{"formula": "Sc3Cu4Si4", "sg": "C2/m", "case": "V_Si^0 (3-fold site), 33 atoms per supercell", "xc": "HSE06", "electronic density of states near the Fermi level (within about 0.4 eV) [states/eV per atom]": 0.258}
{"formula": "ordered LiIn2BiSe0.5S1.5", "sg": "C2", "xc": "r²SCAN", "B_0 [GPa]": 36}
{"formula": "CsBiSTe", "sg": "R3m", "xc": "r²SCAN", "B_0 [GPa]": 32}
{"formula": "ZrTiMn4", "sg": "P-3m1", "case": "(10-10) surface, 8.3 Å film", "xc": "r²SCAN", "vacuum work function [eV]": 3.61}
{"formula": "ordered ZnTa1.5Nb0.5N4", "sg": "R-3m", "xc": "PBEsol", "G_VRH [GPa]": 119.0, "modulus of elasticity (Hill average) [GPa]": 302.3, "maximum zone-centre vibrational frequency of the computational cell [cm⁻¹]": 738.0, "Poisson's ratio ν_H in the Hill approximation": 0.271, "polycrystalline longitudinal sound velocity [km s⁻¹]": 6.530, "transverse acoustic velocity v_T in polycrystalline form [km s⁻¹]": 3.662}
{"formula": "SrMg2SnSi", "sg": "I4mm", "case": "(100) surface, 6.9 Å film", "xc": "r²SCAN", "E_surf [J m-2]": 0.91}
{"formula": "LaFe2PN(100) surface", "sg": "Cmcm", "case": "5.6 Å thin film", "xc": "SOGGA", "vacuum work function [eV]": 3.70}
{"formula": "orthorhombic black phosphorus", "case": "N_P, 1 out of 24", "xc": "r2SCAN+D3(BJ)", "a [Å]": 3.242, "cell parameter along the b axis [Å]": 10.59, "c-axis length [Å]": 4.414, "mean distance between the dopant and its 3 nearest neighbours [Å]": 1.781, "change in cell volume per atom [%]": -2.057}
{"formula": "Mg3Pt12Bi", "sg": "P4/mmm", "case": "V_Pt^0 (site 1 of 5), 32 atoms per supercell", "xc": "r2SCAN+D3(BJ)+SOC", "electronic density of states near the Fermi level (within about 0.4 eV) [states/eV per atom]": 0.660}
{"formula": "CsPH", "sg": "P1", "case": "K substituting for Cs (10-fold site), 1 in 12", "xc": "HSE06", "theoretical maximum gap around the Fermi energy [eV]": 2.698, "theoretical energy separation between the highest filled and lowest empty states [eV]": 2.698}
{"formula": "Rb2LiHgF6", "sg": "Fm-3m", "xc": "LDA", "electronic density of states near the Fermi level (within about 0.4 eV) [states/eV per atom]": 0.457, "G_VRH [GPa]": 28.07, "modulus of elasticity (Hill average) [GPa]": 73.16, "c11 [GPa]": 100.5, "c12 [GPa]": 42.76, "c44 [GPa]": 27.55}
{"formula": "CrPS4", "sg": "C2/m", "xc": "r2SCAN+rVV10", "a [Å]": 10.88, "cell parameter along the b axis [Å]": 7.267, "c-axis length [Å]": 6.150, "experiment": "a = 10.857, b = 7.248, c = 6.142 Å (powder X-ray diffraction, on the paper's own axes)"}